Task: estimate the r²SCAN+rVV10 result for C13H14BClN4O4 in P-1.
Answer: electrons per atom (filled shells, O 2p) 4.8, band centre from the valence band top (filled shells, O 2p) -3.70 eV, electrons per atom (filled shells, N 2p) 3.4, band centre from the valence band top (filled shells, N 2p) -5.46 eV, electrons per atom (filled shells, Cl 3p) 5.1 and band centre from the valence band top (filled shells, Cl 3p) -3.16 eV

Q: What does r²SCAN+rVV10 give for tetragonal Sr4GaP4 in #137?
A: The field gradient Vzz (Sr) is -2.76 ×10²¹ V/m², the field gradient's asymmetry (Sr) is 0.44, the quadrupole coupling size (Sr) is 20.4 MHz, the highest NQR line (Sr) is 3.34 MHz, the field gradient Vzz (Ga) is 0.92 ×10²¹ V/m² and the field gradient's asymmetry (Ga) is 0.00.

Task: estimate the DFT (r2SCAN) result for orthorhombic La5Pt6 in #65.
Answer: absorption of a small sphere in water (400 to 700 nm) 12 μm²/μm³ and absorption of a small sphere in water (700 to 1350 nm) 8.3 μm²/μm³

Q: What does DFT (r2SCAN) give for rhombohedral Mg3TiRh4 in #166?
A: The permittivity at 633 nm (ε1) is 0.96 and the permittivity at 633 nm (ε2) is 22.

Q: What does r²SCAN+rVV10 shifted to the HSE06 gap give for monoclinic Rb2CaHg2Se4 in #12?
A: The refractive index at long wavelengths is 2.42, the electronic permittivity is 5.85, the refractive index at 589 nm is 2.76, the birefringence at long wavelengths is 0.138, the birefringence at 589 nm is 0.326 and the onset of direct absorption at 1 per μm is 1.81 eV.

Task: estimate the DFT (r2SCAN) result for orthorhombic CrAsTe in #29.
Answer: mean Bader basin volume (Cr) 12.2 Å³, mean Bader basin volume (As) 23.9 Å³ and mean Bader basin volume (Te) 29.3 Å³

Task: estimate the DFT (r2SCAN) result for tetragonal Sc5Ga4Al in #123.
Answer: absorption of a small sphere in water (400 to 700 nm) 13 μm²/μm³ and absorption of a small sphere in water (700 to 1350 nm) 3.2 μm²/μm³

Task: estimate the DFT (r2SCAN) result for rhombohedral Cu3CrTe3S in #160.
Answer: sizes of spin moments (with spin-orbit coupling, Cr) 2.22 μB

Task: estimate the DFT (r2SCAN) result for Ca2RhGa3 in R-3m.
Answer: plasma frequency 4.93 eV, rms Fermi velocity 6.69 ×10⁵ m/s, resistivity times mean free path 14.3 ×10⁻¹⁶ Ω m², lowest plasma frequency 4.76 eV, highest plasma frequency 5.01 eV and resistivity times mean free path along best axis 13.7 ×10⁻¹⁶ Ω m²

Q: What does DFT (r2SCAN) give for La5NiPb3 in P63/mcm?
A: The electrons per atom (filled shells, Pb 6s) is 1.5, the band centre from the Fermi level (filled shells, Pb 6s) is -8.34 eV, the electrons per atom (filled shells, Pb 6p) is 3.0 and the band centre from the Fermi level (filled shells, Pb 6p) is -1.52 eV.

Task: estimate the r²SCAN+rVV10 result for trigonal Ca2EuP2 in #164.
Answer: net magnetic moment 1.4 μB per atom

Task: estimate the DFT (r2SCAN) result for monoclinic Rb3InSi5O12(OH)2 in #9.
Answer: elastic constant (C46) -7.9 GPa

Task: estimate the r²SCAN+rVV10 result for tetragonal FrSn2Cl5 in #140.
Answer: mean electron effective mass 0.57 electron masses

Q: What does DFT (r2SCAN) give for orthorhombic TaRh6Be5 in #71?
A: The electrons per atom (filled shells, Ta 5d) is 3.6, the band centre from the Fermi level (filled shells, Ta 5d) is -3.98 eV, the electrons per atom (filled shells, Rh 4d) is 8.2 and the band centre from the Fermi level (filled shells, Rh 4d) is -2.92 eV.

Q: What does r²SCAN+rVV10 give for monoclinic C7H4OBr2 in #11?
A: The electrons per atom (filled shells, Br 4p) is 5.0 and the band centre from the valence band top (filled shells, Br 4p) is -2.85 eV.

Task: estimate the r²SCAN shifted to the HSE06 gap result for Rb2Y2SnO6 in C2/m.
Answer: onset of direct absorption at 1 per μm 5.00 eV, calculated onset above band gap 0.27 eV, onset of direct absorption at 10 per μm 5.54 eV, direct absorption at 589 nm 0.00 per μm and efficiency of an ideal solar cell 0.5 μm thick by direct absorption 0.0 %

Q: What does DFT (r2SCAN) give for monoclinic La2GaAl2 in #12?
A: The elastic constant (C46) is -3.3 GPa.

Q: What does DFT (r2SCAN) give for Fr4PtS in P4/mmm?
A: The electron mass (in the ab plane) is 0.32 m_e and the electron mass (along c) is 0.41 m_e.

Task: estimate the DFT (r2SCAN) result for Ca2LaSi6 in P6/mmm.
Answer: field gradient Vzz (Ca) -0.13 ×10²¹ V/m², field gradient's asymmetry (Ca) 0.00, quadrupole coupling size (Ca) 0.129 MHz, highest NQR line (Ca) 0.028 MHz, field gradient Vzz (La) 1.43 ×10²¹ V/m² and field gradient's asymmetry (La) 0.00

Q: What does DFT (r2SCAN) give for hexagonal CuTa4Se8 in #194?
A: The absorption of a small sphere in water (400 to 700 nm) is 5.6 μm²/μm³ and the absorption of a small sphere in water (700 to 1350 nm) is 7.0 μm²/μm³.

Task: estimate the DFT (r2SCAN) result for hexagonal Zn2InGa9 in #191.
Answer: resistivity times mean free path along worst axis 9.89 ×10⁻¹⁶ Ω m²

Task: estimate the DFT (r2SCAN) result for tetragonal Ba2In7Ge in #115.
Answer: resistivity times mean free path along worst axis 144 ×10⁻¹⁶ Ω m²

Task: estimate the DFT (r2SCAN) result for tetragonal Mg3In4Ga in #139.
Answer: mean Bader basin volume (Mg) 8.2 Å³, mean Bader basin volume (In) 32.7 Å³ and mean Bader basin volume (Ga) 24.7 Å³

Q: What does DFT (r2SCAN) give for monoclinic Hf2Ti3Si4 in #14?
A: The resistivity times mean free path along worst axis is 23.5 ×10⁻¹⁶ Ω m².

Task: estimate the DFT (r2SCAN) result for monoclinic Ca8RhAg2 in #12.
Answer: interband ε2 (0.5 eV) 64, interband ε2 (0.75 eV) 38, interband ε2 (1 eV) 26, interband ε2 (1.25 eV) 17, interband ε2 (1.5 eV) 12 and interband ε2 (2 eV) 6.5

Q: What does r²SCAN+rVV10 give for AgBi in P63/mmc?
A: The resistivity times mean free path along worst axis is 10.4 ×10⁻¹⁶ Ω m².

Task: estimate the DFT (r2SCAN) result for cubic HfMo2 in #227.
Answer: formation energy -0.2 eV per atom
Experiment gives it a formation enthalpy of -19.2 kJ/mol (powder, high-temperature direct synthesis calorimetry).

Q: What does DFT (r2SCAN) give for orthorhombic Pd5PtAl6 in #71?
A: The unscreened plasma energy of free electrons is 7.37 eV, the least unscreened plasma energy over polarisations is 7.20 eV, the lowest plasmon is 19.06 eV, the plasmonic quality −ε1/ε2 at 633 nm is 4.2, the sunlight absorbed by an opaque piece is 26 % and the daylight through a 10 nm film is 71 %.

Task: estimate the DFT (r2SCAN) result for tetragonal Ba2Pt4SnAs3 in #115.
Answer: reflectance (450 nm) 37 %, reflectance (550 nm) 49 %, reflectance (633 nm) 49 % and reflectance (650 nm) 50 %

Task: estimate the DFT (r2SCAN) result for monoclinic CuAu3Ge in #11.
Answer: interband ε2 (3 eV) 13 and interband ε2 (5 eV) 5.8

Q: What does r²SCAN + spin-orbit coupling give for triclinic C14H12F12I2N2 in #2?
A: The valence spin splitting is 0.00 meV, the valence spin splitting coefficient α is 0.00 eV Å, the conduction spin splitting is 0.00 meV and the conduction spin splitting coefficient α is 0.00 eV Å.

Q: What does r²SCAN+rVV10 give for Gd(NO3)3 in P21/c?
A: The electron mass within layers is 4.0 m_e, the electron density of states mass is 4.1 m_e, the effective density of conduction states at 300 K is 2.1e+20 per cm³, the distance to the next conduction band of its spin is 0.04 eV, the hole mass is 17 m_e and the hole mass within layers is 14 m_e.